When Sc$_2$GeSiO$_7$ (Cm, monoclinic) is calculated with PBE, the calculated E$_g$ is 4.35 eV.

We ran PET-OMat-S (machine-learned potential) on Ir2Ag3Cu11 (P3m1) and found that its ΔH$_f$ is 0.12 eV atom⁻¹.

When Hf$_4$NbN$_5$ (I4/mmm, tetragonal) is calculated with r2SCAN, the density of electronic states g(E) within roughly 0.2 eV on either side of the Fermi level is 0.278 states/eV per atom.

When Co$_3$Pt$_2$Si$_{10}$ (I4/mmm, tetragonal) (biaxially strained by -1.5% in the (100) plane, cell otherwise fixed) is calculated with PBEsol, the density of electronic states g(E) within roughly 0.4 eV on either side of the Fermi level is 0.225 states/eV per atom, the E(ε) − E(0) is 8.355 meV/atom and the average in-plane stress (tensile positive) is -6.717 GPa.

In experiments on NaFeO2 (R-3m), the saturation moment per atom is 1.25 μB (in a saturating field, pulsed-field magnetization to 25 T). When NaFeO$_2$ (C2/m, monoclinic) is calculated with LAK, the magnetic moment is 0.00 μB per atom.

We ran PBE+U on Ba$_2$CrV$_2$O$_9$ (P2$_1$, monoclinic) and found that its unit-cell parameter a is 8.565 angstrom, its b-axis length is 5.895 angstrom, its c is 9.433 angstrom and its angle β between the conventional lattice vectors a and c is 114.0 degrees.

We ran r2SCAN on ZrTiSi4 (C2/m) and found that its density of electronic states g(E) within roughly 0.4 eV on either side of the Fermi level is 0.278 states/eV per atom.

In experiments on unstrained Co0.75Mn0.25 (alloy, Fm-3m), the saturation moment per atom is 0.5 μB (magnetisation). When MnCo$_3$ (R$\bar{3}$m, rhombohedral) (under biaxial strain of -0.5% in the (0001) plane) is calculated with PBEsol, the magnetic moment is 1.96 μB per atom.

When GeSi$_5$ (P3m1, trigonal) (pressurized to 1 GPa) is calculated with Tersoff (force field), the volume is 20.2 A^3/atom.

We ran PBE+D4 on CdSiN$_2$ (R3m, rhombohedral) and found that its volume is 12.3 A^3/atom.

When KSc$_2$AgS$_4$ (P2/m, monoclinic) is calculated with PBEsol, the directionally averaged hole effective mass (harmonic mean) is 0.439 mₑ.

We ran MACE-MPA-0+D3(BJ) (machine-learned potential) on H2Sb2HfO6 (P-3m1) and found that its volume is 14.8 A^3/atom.

When ordered WS$_{0.5}$Se$_{1.5}$ (P$\bar{3}$m1, trigonal) (ordering with P$\bar{3}$m1 symmetry, 20% of pairs unlike) is calculated with GFN1-xTB (tight binding), the volume is 18.3 A^3/atom.

We ran PBEsol+D3(BJ) on ZnPbPAs (P3m1, trigonal) and found that its volume is 23.8 A^3/atom.

We ran MACE-MPA-0 (machine-learned potential) on PtPdGeSi (Pmc2$_1$, orthorhombic) (+1.6% uniaxial strain parallel to [001]) and found that its volume is 15.8 A^3/atom.

When Sc2CrFeO6 (R3) is calculated with PET-OMat-S (machine-learned potential), the c$_{44}$ is 83.54 GPa.

Experiment gives SiO2 (P42/mnm) an optical gap of 8.75 eV (single crystal, 290 K, optical absorption threshold). We ran GW (G₀W₀@PBE) on high quartz (SiO$_2$) and found that its calculated minimum direct energy gap is 8.854 eV.

When Nb$_3$Rh (Pm$\bar{3}$n, cubic) is calculated with PBE, the ΔH$_f$ is -0.29 eV atom⁻¹.

We ran MACE-MPA-0 (machine-learned potential) on MgCd2ZnO4 (Pm) and found that its incompressibility is 103 GPa.

When NiGaAs (F$\bar{4}$3m, cubic) is calculated with SevenNet-0 (machine-learned potential) (remark: without LO-TO splitting), the ω$_{max}$(Γ) is 191 1/cm.

When Cd$_3$Hg$_3$Se$_2$Te$_4$ (P3m1, trigonal) is calculated with PBE, the volume is 34.4 A^3/atom.

When anti-CdCl2-type Cs$_2$O (under biaxial strain of +2.4% in the (0001) plane) is calculated with PET-MAD-S 1.6 (machine-learned potential) (remark: doubtful: it relaxed to a cell whose proportions differ from the given one's by over 8%), the minimum optical phonon frequency ω$_{min}$ at the Γ point (imaginary modes negative) is 55.58 1/cm.

We ran PBE on Sr$_2$Cu$_3$InO$_7$ (Pmmm, orthorhombic) and found that its first-shell In bond distance (max.) is 2.362 angstrom.

When BiInGa$_2$O$_6$ (R3, rhombohedral) (under +2.4% shear between [1$\bar{1}$00] and [0001]) is calculated with PBE, the E(ε) − E(0) is 1.196 meV/atom and the tangential stress is 1.222 GPa.

When InGaP2 (P3m1) is calculated with LDA, the ΔH$_f$ is -0.27 eV atom⁻¹.

We ran Stillinger-Weber (force field) on ordered Cd$_{0.25}$Zn$_{0.75}$S (P3m1, trigonal) (under biaxial strain of +1.5% in the (10$\bar{1}$0) plane) and found that its volume is 21.3 A^3/atom.

When ordered ZnS$_{0.5}$Se$_{0.5}$ (P3m1, trigonal) (+3% uniaxial strain parallel to [11$\bar{2}$0]) is calculated with PBE, the unit-cell parameter a is 3.938 angstrom, the c is 6.440 angstrom, the theoretical density is 4.551 g/cm^3, the mean NN distance is 2.389 angstrom, the min. S–1NN distance is 2.360 angstrom and the first-shell S bond distance (max.) is 2.416 angstrom.

We ran PBE on ordered Hf$_{0.5}$Zr$_{0.5}$O$_2$ (Pc, monoclinic) (pressurized to 12 GPa) and found that its volume is 11.0 A^3/atom.

We ran GFN1-xTB (tight binding) on InGa$_3$Al$_2$P$_6$ (Pm, monoclinic) (+0.5% uniaxial strain parallel to [010]) and found that its E(ε) − E(0) is 0.171 meV/atom and its uniaxial stress (tension positive) is 0.486 GPa.

We ran WC on a sheet of CdHgBr4 (+1.6% uniaxial strain in its plane, at right angles to a shortest lattice vector) and found that its calculated minimum direct energy gap is 2.095 eV.

When NbCrMo$_4$N$_6$ (P3m1, trigonal) is calculated with LDA (remark: doubtful: it includes the strain energy of another functional's geometry), the ΔH$_f$ is -1.15 eV atom⁻¹.

We ran PET-OMAD-S (machine-learned potential) on ordered AlP$_{0.5}$Sb$_{0.5}$ (R3m, rhombohedral) (under biaxial strain of -0.5% in the (10$\bar{1}$0) plane) and found that its volume is 24.3 A^3/atom.